First-principles data

Ga<sub>2</sub>AlN<sub>3</sub> [P3m1, No. 156] was studied in PBE+D3(BJ) (remark: doubtful: it includes the strain energy of another functional's geometry), where its E<sub>form</sub> equals -0.78 eV atom⁻¹.
Ti<sub>2</sub>NbVN<sub>4</sub> [Pmmm, No. 47] (under biaxial strain of -1% in the (001) plane) was studied in DFT-r2SCAN, where its density of states N(E) averaged over approximately E<sub>F</sub> ± 0.2 eV equals 0.549 states/eV per atom, its total energy per atom referenced to zero strain equals 3.748 meV per atom and its direction-averaged in-plane stress σ<sub>ip</sub> (positive for tension) equals -6.036 GPa.
AuInNCl [R3m, No. 160] was studied in optB88-vdW (remark: doubtful), where its density of states N(E) averaged over approximately E<sub>F</sub> ± 0.2 eV equals 0.121 states/eV per atom.
MoSi2-type OsAl<sub>2</sub> (under biaxial strain of +1.6% in the (001) plane, other dimensions fixed) was studied in DFT-PBEsol, where its total energy per atom referenced to zero strain equals 10.10 meV per atom and its direction-averaged in-plane stress σ<sub>ip</sub> (positive for tension) equals 7.066 GPa.
Sc<sub>2</sub>InAlN<sub>4</sub> [Cm, No. 8] (pressure: 2.5 GPa) was studied in RPBE, where its electron effective mass equals 0.53 m_e.
4H-ZnS [P63mc] (started as P63mc (form 2)) was studied in DFT-PBE, where its atomic volume equals 20.2 Å³/atom. As measured, it has a volume of 19.81 Å³/atom (4-layer polytype, diffraction).
Al2Pd2Sm [I4/mmm] was studied in SevenNet-0 (machine-learned potential) (remark: doubtful: it relaxed to a cell whose proportions differ from the given one's by over 8%), where its Hill-averaged shear modulus G<sub>H</sub> equals 33.06 GPa, its aggregate Young's modulus Y (VRH) equals 90.58 GPa, its elastic tensor component C<sub>11</sub> equals 149.0 GPa, its elastic tensor component C<sub>12</sub> equals 103.0 GPa, its elastic tensor component C<sub>13</sub> equals 99.36 GPa and its elastic tensor component C<sub>33</sub> equals 144.1 GPa.
SnMgO2 [P4mm] was studied in MACE-MPA-0+D3(BJ) (machine-learned potential), where its atomic volume equals 17.1 Å³/atom.
Li<sub>4</sub>TeO<sub>5</sub> [P-1, No. 2] (under biaxial strain of -4.5% in the (010) plane, other dimensions fixed) was studied in PBE0@PBE, where its calculated minimum direct band gap equals 5.980 eV.
Within PET-OMAD-S (machine-learned potential), TaNbVN<sub>3</sub> [P3m1, No. 156] (-1% [1-100] uniaxial strain) is found to have an atomic volume of 9.9 Å³/atom.
Within DFT-PBEsol, SnPbGe<sub>2</sub>P<sub>2</sub>As<sub>2</sub> [Cm, No. 8] is found to have an E<sub>form</sub> of 0.04 eV atom⁻¹.
Within Stillinger-Weber (force field), ordered Hg<sub>0.5</sub>Zn<sub>0.5</sub>S [P3m1, No. 156] is found to have a bulk elastic modulus of 87 GPa.